TiMo2ReS8 (P3m1)
functional: rev-vdW-DF2
remark: doubtful
density of states within about 0.4 eV of the Fermi level: 0.303 states/eV per atom
spin polarisation near the Fermi level: 14.97 %

ZrGeO4 (Cmmm)
functional: MACE-MPA-0 (machine-learned potential)
volume: 11.5 Å³/atom
measured: ZrGeO4 (I41/a): volume = 10.41 Å³/atom (diffraction)

GeO₈Si₃ (#5), uniaxially strained by -1.5% along [010], zero transverse strain
functional: GLLB-SC
hole mass (harmonic mean over directions): 3.196 m_e

CdCl2-type CoCl2 (R-3m), +1.6% uniaxial strain along [11-20], other dimensions held
functional: vdW-DF-cx
remark: without LO-TO splitting
top optical phonon: 269 cm-1

Al₆NbTi (#12)
functional: DFT (PBE)
remark: doubtful: it includes the strain energy of another functional's geometry
energy of formation: -0.40 eV/atom

Ge₂Si₃ (#160), (0001) in-plane biaxial strain of -2.4%
functional: DFT (PBE)
lattice constant a: 3.847 Å
lattice constant c: 48.72 Å
density: 3.662 g/cm³
mean distance to the nearest neighbour: 2.374 Å
shortest distance from Ge to its first shell of neighbours: 2.377 Å
longest distance from Ge to its first shell of neighbours: 2.474 Å

Al₄SSe₂Te (#143)
functional: optB88-vdW
computed band gap: 1.20 eV

Bi₂Ga₂O₉V₂ (#55)
functional: DFT (r2SCAN)
net moment: 0.00 μB/atom

Ge (Ia-3), at 2.5 GPa
functional: DFT (PBE)
lattice constant a: 6.963 Å
density: 5.715 g/cm³
mean distance to the nearest neighbour: 2.464 Å
measured: Ge (BC8, Ia-3): a = 6.932 Å (298 K, metastable, recovered from high pressure, powder X-ray diffraction); Ge (δ, cubic, Ia-3): density = 5846 kg/m³ (metastable, decompressed from high pressure)

WO3 (Pm-3m), -0.75% biaxial strain in the (001) plane
functional: BLYP
lowest optical phonon at the zone centre (negative if imaginary): -302.7 cm⁻¹

Ga₂InN₃ (#36), uniaxially strained by -1.5% along [100], zero transverse strain
functional: PET-OMAD-S (machine-learned potential)
energy relative to the unstrained cell: 2.533 meV/atom
uniaxial stress, positive in tension: -4.320 GPa

Cu (Fm-3m)
functional: DFT (PBEsol)
bulk modulus: 165 GPa
measured: bulk modulus = 140 GPa (293 K, soft)